Simulation summary

GaAlO3 (gallium aluminum oxide) [R3m, no. 160], (11-20) in-plane biaxial strain of -0.8% / PBE / effective mass of electrons 0.29 m_0
germanium(II) sulfide [R3m, no. 160], (0001) in-plane biaxial strain of -1% / rev-vdW-DF2 / energy relative to the unstrained structure 1.411 meV/atom / mean in-plane stress (negative in compression) -1.041 GPa
indium(III) antimonide [F-43m, no. 216], constrained to the GaSb lattice / PET-OMat-S (machine-learned potential) / VRH shear modulus G 7.21 GPa / modulus of elasticity (Hill average) 21.04 GPa / c11 87.04 GPa / c12 81.98 GPa / c44 14.07 GPa / Hill-averaged Poisson ratio 0.458 [experiment: unstrained InSb (sphalerite, F-43m): Poisson's ratio = 0.27; unstrained InSb (zincblende, F-43m): shear modulus = 24.2 GPa (isotropic polycrystal average), Young's modulus = 61.9 GPa (isotropic polycrystal average)]
CdPbSb2 (cadmium lead antimonide) [P-4m2, no. 115], at a pressure of 2 GPa / AM05 / V/N 34.6 Å³/atom
ordered Hf0.5Ti0.5O2 [P-4m2, no. 115], constrained to the HfZrO4 lattice / PBE0 / calculated energy gap 4.34 eV [experiment: Hf0.5Ti0.5O2 (orthorhombic, Pbcn): optical gap = 3.42 eV (nanostructure, nanocrystalline sputtered film, allowed indirect transition, optical transmission)]
intermetallic MnCo3 [C2/m, no. 12] / PBE (remark: doubtful) / total magnetic moment per atom 1.49 μB/atom [experiment: Co0.75Mn0.25 (alloy, Fm-3m): saturation moment per atom = 0.5 μB (magnetisation)]
cadmium(II) iodide, two-dimensional structure, in-plane strain: +2%, biaxial / MACE-MPA-0 (machine-learned potential) (remark: without LO-TO splitting) / highest phonon wavenumber at q = 0 (without LO–TO splitting) 127 1/cm
ordered In0.75Ga0.25N [Cm, no. 8], (100) in-plane biaxial strain of +2.4% / SevenNet-l3i5+D3(BJ) (machine-learned potential) / V/N 15.1 Å³/atom
ordered Ge0.5Si2.5N4 [I-4, no. 82], (100) in-plane biaxial strain of +3% / PET-OMat-S (machine-learned potential) / V/N 10.4 Å³/atom
MgMnBr4 (magnesium manganese bromide), two-dimensional structure / PBEsol / largest local magnetic moment (spin contribution) 4.392 Bohr magnetons
delta-AuSn / PBEsol / V/N 22.5 Å³/atom [experiment: volume = 22.35 Å³/atom (diffraction)]
Co2HfSi2 (cobalt hafnium silicide) [I4/mmm, no. 139], (001) in-plane biaxial strain of -1.5% / PBE / cell length a 3.680 Å / cell parameter along the c axis 9.745 Å / mass per unit volume 8.873 g/cm^3 / mean nearest-neighbour distance 2.358 Å / distance from hafnium to the closest atom in its first coordination shell 2.852 Å / distance from Hf to its farthest first-shell neighbor 3.053 Å